How well do first-principles methods describe Nb5Pd4As4 (I4/m)?

Lattice constant c: calculated: DFT-r2SCAN 3.778 Å | expt.: 3.787 Å (diffraction)
Volume: calculated: DFT-r2SCAN 16.18 Å³/atom; DFT-PBEsol 15.8 Å³/atom; MACE-MPA-0 (machine-learned potential) 16.02 Å³/atom | expt.: 15.89 Å³/atom (diffraction)
Lattice constant a: calculated: DFT-r2SCAN 10.55 Å | expt.: 10.446 Å (diffraction)